DFT results

| Formula | Symmetry | Case | Method | Remark | Highest phonon wavenumber at q = 0 (without LO–TO splitting) [cm^-1] | experiment |
|---|---|---|---|---|---|---|
| La2YSn | P4/mmm | - | PET-OMAD-S (machine-learned potential) | without LO-TO splitting | 145 | - |
| TiPt<sub>2</sub>S<sub>2</sub>Se<sub>4</sub> | C2/m, monoclinic | with the lattice vectors of HfPt<sub>2</sub>S<sub>2</sub>Se<sub>4</sub> | HSE06+D3(BJ) | without LO-TO splitting | 328 | - |
| YHfSb | P4/nmm, tetragonal | - | PBEsol | without LO-TO splitting | 183 | - |
| Al<sub>3</sub>BP<sub>3</sub>Sb | P3m1, trigonal | external pressure of 6 GPa | r2SCAN | doubtful: the k-mesh, or the interpolation on it, may be too coarse; without LO-TO splitting | 573 | - |
| SnVS<sub>4</sub> | P2/m, monoclinic | - | r2SCAN+D3(BJ) | without LO-TO splitting | 334 | - |
| Sn2SSe | I41/amd | on the lattice of Pb2SSe | r2SCAN | without LO-TO splitting | 143 | - |
| AgTaWMo | Pm, monoclinic | - | PET-OMat-S (machine-learned potential) | without LO-TO splitting | 197 | - |
| MgBeSn<sub>2</sub>P<sub>2</sub>As<sub>2</sub> | P1, triclinic | +3% biaxial strain parallel to (001), zero out-of-plane strain | PBEsol | without LO-TO splitting | 484 | - |
| In<sub>4</sub>Al<sub>2</sub>PSb<sub>5</sub> | P3m1, trigonal | (0001)-plane biaxial strain: +1.5% | PBEsol | without LO-TO splitting | 317 | - |
| MnInAl | P4<sub>2</sub>/mmc, tetragonal | - | r2SCAN | not the ground state; doubtful; without LO-TO splitting | 295 | - |
| Be2CdHgS4 | I-4 | - | PBEsol | without LO-TO splitting | 542 | - |
| PdSi<sub>2</sub> | Pnnm, orthorhombic | - | r2SCAN | without LO-TO splitting | 439 | - |
| SnSi<sub>2</sub> | I-4m2, tetragonal | external pressure of 2 GPa | PBEsol | without LO-TO splitting | 449 | - |
| CdI2-type SiS<sub>2</sub> | P-3m1, trigonal | uniaxially strained by +2.25% along [11-20], zero transverse strain | PBEsol+D3 | without LO-TO splitting | 562 | unstrained SiS2 (bulk chain structure of edge-sharing tetrahedra, Ibam): highest zone-centre phonon = 630 cm⁻¹ (Raman) |
| PdAuAgIn<sub>2</sub> | P3m1, trigonal | - | MACE-MPA-0 (machine-learned potential) | without LO-TO splitting | 165 | - |
| CaSc<sub>2</sub>SnO<sub>6</sub> | R3, rhombohedral | - | r2SCAN | without LO-TO splitting | 659 | - |
| RaSnF6 | R-3, #148 | at 6 GPa | PBEsol | without LO-TO splitting | 571 | - |
| Sr<sub>3</sub>PbSe<sub>4</sub> | P4/mmm, tetragonal | (001)-plane biaxial strain: -1% | PBEsol | without LO-TO splitting | 155 | - |
| Rh<sub>2</sub>CuSn | P4/mmm, tetragonal | - | PET-OMat-S (machine-learned potential) | without LO-TO splitting | 221 | - |
| ScIn2N3 | P-3m1 | -0.75% biaxial strain in the (0001) plane | PBEsol | without LO-TO splitting | 595 | - |
| SrO<sub>2</sub> | Cmcm, orthorhombic | (001)-plane biaxial strain: +1% | r2SCAN+D3(BJ) | without LO-TO splitting | 880 | unstrained SrO2 (I4/mmm): highest zone-centre phonon = 865 cm⁻¹ (powder, Raman) |
| VCu2 | P6/mmm | - | PBEsol | without LO-TO splitting | 271 | - |
| IrPt | P4/nmm, tetragonal | with the lattice vectors of FePt | PET-OMat-S (machine-learned potential) | without LO-TO splitting | 235 | - |
| In5GaAs3PSb2 | P1 | -1.2% biaxial strain in the (010) plane | PET-MAD-S 1.6 (machine-learned potential) | without LO-TO splitting | 306 | - |